Simulation summary

Compound & Symmetry & System & Theory & Remark & Result & experiment \\
\hline
Cu$_{2}$ScO$_{4}$ & I4$_{1}$/a & - & PBEsol+DMFT & - & maximum PM-phase persistent d-shell moment 0.332 Bohr magnetons; maximum equal-time d-shell moment 0.861 Bohr magnetons; QP mass enhancement 2.039 & - \\
CdAgTlS$_{2}$ & P2/c & - & r2SCAN meta-GGA & - & conduction-band effective mass 0.42 mₑ & - \\
C$_{8}$H$_{12}$N$_{4}$ & P$\bar{1}$ & under 1 GPa & DD-r2SCANH & - & calculated energy gap 7.10 eV & - \\
Ti$_{2}$Ca$_{2}$O$_{5}$ & Pmmm & - & DFT (PBEsol) & doubtful: it relaxed to a cell whose proportions differ from the given one's by over 8% & V/N 12.4 A^3/atom & - \\
CdPo & F$\bar{4}$3m & - & PET-MAD-S 1.6 (machine-learned potential) & - & formation energy from the elements -0.37 eV/atom & - \\
CoRu$_{2}$Mo & Pmm2 & - & DFT-LDA & - & electronic DOS in a window of about ±0.2 eV centered on the Fermi energy 0.883 states/eV per atom & - \\
Fe$_{2}$Pr$_{2}$O$_{3}$Se$_{2}$ & I4/mmm & (001)-plane biaxial strain: +1.5% & PBEsol+SOC & - & electronic DOS in a window of about ±0.2 eV centered on the Fermi energy 2.221 states/eV per atom; maximum atom-resolved spin moment 3.091 Bohr magnetons; maximum absolute local orbital moment 1.813 Bohr magnetons & - \\
NbCo4Pt & F-43m & - & DFT (PBEsol) & - & incompressibility 231 GPa & - \\
RbCoF3 & P4/mmm & on the lattice of KCoF3 & optB86b-vdW & - & calculated energy gap 0.00 eV & - \\
In$_{5}$P$_{2}$Bi$_{2}$Sb & C2 & - & GAM & - & formation energy from the elements 0.04 eV/atom & - \\
Al$_{3}$InSbAs$_{3}$ & P3m1 & (0001)-plane biaxial strain: +2% & HSE06 hybrid DFT & - & strain perpendicular to the (0001) plane -0.886 % & - \\
Ga$_{2}$F$_{3}$ & C2/m & under 8 GPa & HSE06 hybrid DFT & - & largest F–ligand distance in the first coordination shell 2.356 Å; ΔV/V -12.30 % & - \\
C8H12O4 & P-1 & - & PET-OMAD-S+D3(BJ) (machine-learned potential) & - & V/N 7.7 A^3/atom & volume = 8.83 Å³/atom (296 K, diffraction) \\
Zr$_{4}$S$_{2}$Se$_{5}$Te & P3m1 & - & r2SCAN+D3(BJ) & - & electronic DOS in a window of about ±0.4 eV centered on the Fermi energy 0.199 states/eV per atom & - \\
Al$_{6}$Ni$_{5}$ & Immm & (001)-plane biaxial strain: +2% & vdW-DF-cx & - & calculated energy gap 0.00 eV & - \\
AtIBr2 & Cmc21 & - & r2SCAN+D3(BJ) & - & calculated density 5.141 g/cm³; mean nearest-neighbor separation 2.695 Å; a 7.554 Å; unit cell dimension b 9.267 Å; c-axis length 9.167 Å; avg. 1NN shell distance (I site) 2.666 Å & - \\